First-principles data

## tungsten, (110)-oriented film, ≈11 Å thick, W → Ti substitution at the outermost W sites
DFT-PBE results
net magnetization: 0.00 μB per atom

## nickel oxide (space group Fm-3m, no. 225)
DFT-PBEsol results
remark: not the ground state; doubtful
net magnetization: 0.72 μB per atom

## GeSiTi₂, (100)-oriented film, around 7 Å in thickness, indices relative to the ordered structure's axes, outermost Ti exchanged for V
DFT (LDA) results
net magnetization: 0.21 μB per atom

## L12 Ni₃Pt (111), thickness t = 4.2 Å
DFT-PBEsol results
remark: doubtful
net magnetization: 0.65 μB per atom

## potassium manganese sulfide KMnS₂ (space group C2/c, no. 15)
revPBE results
net magnetization: 0.50 μB per atom

## calcium manganese silicide CaMnSi (space group P4/nmm, no. 129), (100) slab, thickness t = 7.9 Å
RPBE results
net magnetization: 0.73 μB per atom

## vanadium digermanide (0001) (space group P6₂22, no. 180), thickness t = 6.6 Å
DFT (LDA) results
net magnetization: 0.24 μB per atom

## MgMn6Sn3Ge3 (space group P-6m2)
r2SCAN+rVV10 results
net magnetization: 1.23 μB per atom

## sodium iron arsenide (100) (space group P4/nmm, no. 129), thickness t = 5.9 Å
DFT-PBE results
net magnetization: 0.66 μB per atom

## B2 CoFe (110), thickness t = 5.9 Å
DFT-PBEsol results
net magnetization: 2.25 μB per atom

## CoPd intermetallic (space group C2/m, no. 12)
DFT-r2SCAN results
net magnetization: 1.18 μB per atom
lab value: CoPd (alloy, Fm-3m): saturation moment per atom = 1.165 μB (magnetic induction)

## 1T-CrTe2 (space group P-3m1)
RPBE results
net magnetization: 0.81 μB per atom
lab value: saturation moment per atom = 0.7 μB (magnetisation)

## cadmium manganese telluride CdMnTe₂ (space group P3m1, no. 156), (11-20) slab, thickness t = 6.8 Å
DFT-HSE06 results
remark: not the ground state
net magnetization: 1.25 μB per atom

## cobalt nickel silicide CoNiSi (space group F-43m, no. 216), (110) slab, thickness t = 9.5 Å
DFT-PBE results
net magnetization: 0.51 μB per atom

## NiAs-type CrSb (space group P63/mmc), (10-10) surface, 10.1 Å film
AM05 results
net magnetization: 1.38 μB per atom

## CCrNTi (11-20) (space group R3m, no. 160), thickness t = 8.9 Å
DFT-PBEsol results
remark: not the ground state
net magnetization: 0.10 μB per atom